Crystal & Space group & System & Method & Remark & Cell volume per atom [Å^3/atom] & experiment \\
\hline
Na₂AgTlF₆ & R3, no. 146 & biaxially strained by -1% in the (11-20) plane & r²SCAN & - & 15 & - \\
ordered Zr₀.₇₅Ti₀.₂₅S₂ & R-3m, no. 166 & at 1 GPa & PET-MAD-S 1.6+D3(BJ) (machine-learned potential) & - & 22 & - \\
lanthanum hexaboride (LaB₆) & Pm-3m, no. 221 & - & LDA & - & 10 & volume = 10.26 Å³/atom (diffraction) \\
Ag7Cu3 & C2/m & - & MACE-MPA-0 (machine-learned potential) & - & 16 & - \\
PbWF₆ & I4/m, no. 87 & - & r²SCAN & - & 20 & - \\
β-moly disilicide & - & biaxially strained by +0.8% in the (10-10) plane & BEEF-vdW & - & 14 & unstrained MoSi2 (I4/mmm): volume = 13.42 Å³/atom (diffraction) \\
NaPtTl₂F₆ & I4/mmm, no. 139 & - & SevenNet-0 (machine-learned potential) & doubtful & 17 & - \\
MoSn₄ & I-42m, no. 121 & - & r²SCAN & - & 24 & - \\
γ-TiAl & P4/mmm & -0.5% uniaxial strain along [001] & MACE-MPA-0 (machine-learned potential) & - & 16 & - \\
Hf₂TiVO₈ & Pmm2, no. 25 & uniaxial [010] strain of -1.6% & GGA-PBEsol & - & 12 & - \\
ScGaAl₂O₆ & P-3m1, no. 164 & - & r²SCAN & - & 10 & - \\
Ir₃Cu₅ & P4mm, no. 99 & - & r²SCAN & - & 13 & - \\
ordered TiCo₂Ga₀.₅Al₀.₅ & P4/mmm, no. 123 & P4/mmm-ordered, unlike-pair fraction 67% & GGA-PBEsol & - & 12 & - \\
BaZn₂Bi₂ & P-3m1, no. 164 & - & GGA-PBEsol & - & 30 & - \\
Pb₂Sn₃HgTe₆ & C2/m, no. 12 & uniaxial [010] strain of -0.8% & PET-MAD-S 1.6 (machine-learned potential) & - & 33 & - \\
SrCu2BiF8 & P-1 & - & SevenNet-l3i5 (machine-learned potential) & - & 15 & - \\
V2Sn3Se10 & P-3m1 & at 2 GPa & r2SCAN+D3(BJ) & - & 23 & - \\
Sc₂Rh₄TlAl & P4/mmm, no. 123 & - & GGA-PBEsol & - & 16 & - \\
Be₄MgTe₅ & I-4m2, no. 119 & - & GFN1-xTB (tight binding) & - & 22 & - \\
double perovskite MgLa₂GeO₆ & - & - & MACE-MPA-0 (machine-learned potential) & - & 12 & - \\
Lu₂IrCo & P4/mmm, no. 123 & at 10 GPa & CHGNet 0.3.0 (machine-learned potential) & - & 17 & - \\
Ni₇GeAs₂ & I4/mmm, no. 139 & - & MACE-MPA-0 (machine-learned potential) & - & 13 & - \\
GeAsSe & Pnna & +1.5% uniaxial strain along [100] & r2SCAN+D3(BJ) & - & 26 & unstrained GeAsSe (Pnna): volume = 24.94 Å³/atom (diffraction) \\
C4H4GaI3N2 & P-1 & at 4 GPa & r2SCAN+D3(BJ) & - & 16 & C4H4GaI3N2 (P-1) at ambient pressure: volume = 19.56 Å³/atom (123 K, diffraction) \\
La₂GaTe & Cmcm, no. 63 & - & HSE06 & - & 31 & - \\
MgSO & Imm2 & - & r2SCAN+D3(BJ)-ATM & - & 14 & - \\
tetragonal CaTiO3 & I4/mcm & - & SCAN & - & 11 & volume = 11.76 Å³/atom (298 K, diffraction) \\
ordered AgInSe₁.₂₅S₀.₇₅ & P1, no. 1 & biaxially strained by -1% in the (001) plane & HSE06 & - & 27 & - \\
B₅PAs₃Sb & R3m, no. 160 & biaxially strained by -1% in the (0001) plane & GGA-PBEsol & - & 14 & - \\
PdIn & P6/mmm, no. 191 & - & r²SCAN & - & 20 & - \\
LaYNi₄Si₄ & Cmmm, no. 65 & - & PET-OMat-S (machine-learned potential) & - & 16 & - \\
ordered ScTa₀.₅Nb₀.₅N₂O & Pm, no. 6 & - & HSE06 & - & 12 & - \\